Simulation summary

Calculations on vacancy-ordered double perovskite Rb2SnCl6 (Fm-3m) with PBEsol+D3 yield a formation energy of -1.79 eV per atom. In the lab, it shows a formation enthalpy of -1529 kJ/mol (powder, 298 K, solution calorimetry). With MACE-MPA-0 (machine-learned potential), we obtain for GeIn2Sb2Te7 (P3m1) (remark: doubtful: it includes the strain energy of another functional's geometry) a formation energy of -0.20 eV per atom. With MACE-MPA-0 (machine-learned potential), we obtain for AgInS2 (I4/mcm) a formation energy of -0.21 eV per atom. With WC, we obtain for PtV2P2Br2 (C2/m) (remark: doubtful: it includes the strain energy of another functional's geometry) a formation energy of -0.65 eV per atom.